Computed values

formula, symmetry, case, functional, remark, result, experimental value
Ag₁₀Cu₂Sn₃Sb, No. 6, -, r²SCAN, -, shortest bond length from Sn to its first coordination sphere 2.822 angstrom; distance from Sn to its farthest first-shell neighbor 3.086 angstrom, -
ScPtCu₄, No. 216, -, PET-OMat-S (machine-learned potential), without LO-TO splitting, highest Γ-point phonon frequency 333 cm⁻¹, -
Mg₂Pb₄S₅Se, No. 156, -, PBE, -, V/N 32 Å^3/atom, -
In, No. 166, -, PBEsol, "doubtful: the k-mesh, or the interpolation on it, may be too coarse", mean nearest-neighbour distance 3.158 angstrom; lattice constant a 3.527 angstrom; unit-cell edge length c 7.242 angstrom; mean bond length between the In site and its 6 nearest neighbours 3.158 angstrom, -
CaSrO4, I422, "+3% uniaxial strain along [001], other dimensions held", CHGNet 0.3.0 (machine-learned potential), without LO-TO splitting, highest Γ-point phonon frequency 812 cm⁻¹, -
Pb₂CGe, No. 160, -, PET-OMat-S (machine-learned potential), -, V/N 26 Å^3/atom, -
A-type Pr2O3, P-3m1, -, PBE, -, V/N 15 Å^3/atom, Pr2O3 (P321): volume 15.40 Å³/atom (diffraction)
TiGeO₄, No. 65, -, PBE, -, Hill shear modulus 114.5 GPa; isotropic Young's modulus in the Voigt–Reuss–Hill (VRH) scheme 288.6 GPa, -
SnSi₂, No. 74, +3% shear deformation between [100] and [001], PBEsol, -, mean density of states in a window of roughly ±0.2 eV centred on E_F 0.129 states/eV per atom; total energy per atom referenced to zero strain 3.461 meV atom⁻¹; shearing stress 1.488 GPa, -
LaBiFe₂O₆, No. 155, ferromagnetic order, LAK, -, magnetization M 1.0 μB per atom, -
Fe₃SeTe₂, No. 99, uniaxial [100] strain of -1.5%, PBE+D3(BJ), -, magnetization M 1.0 μB per atom, -
ScInGa₂O₆, No. 146, -, HSE06, -, calculated bandgap 4.5 eV, -
Ge₂SSe, -, "2D sheet, in-plane ε_xx = ε_yy = +1.2%", HSE06@PBE, -, EA 3.2 eV, -
beta-Ge₃N₄, No. 176, P63/m symmetry prior to optimization, PBEsol, -, calculated bandgap 1.8 eV, -
PtNi₅, No. 164, -, PBEsol, -, V/N 11 Å^3/atom, -
CsRbGe₂Br₆, No. 6, -, PBE0@PBE, -, calculated smallest valence-to-conduction band gap at the same k-point 4.933 eV, -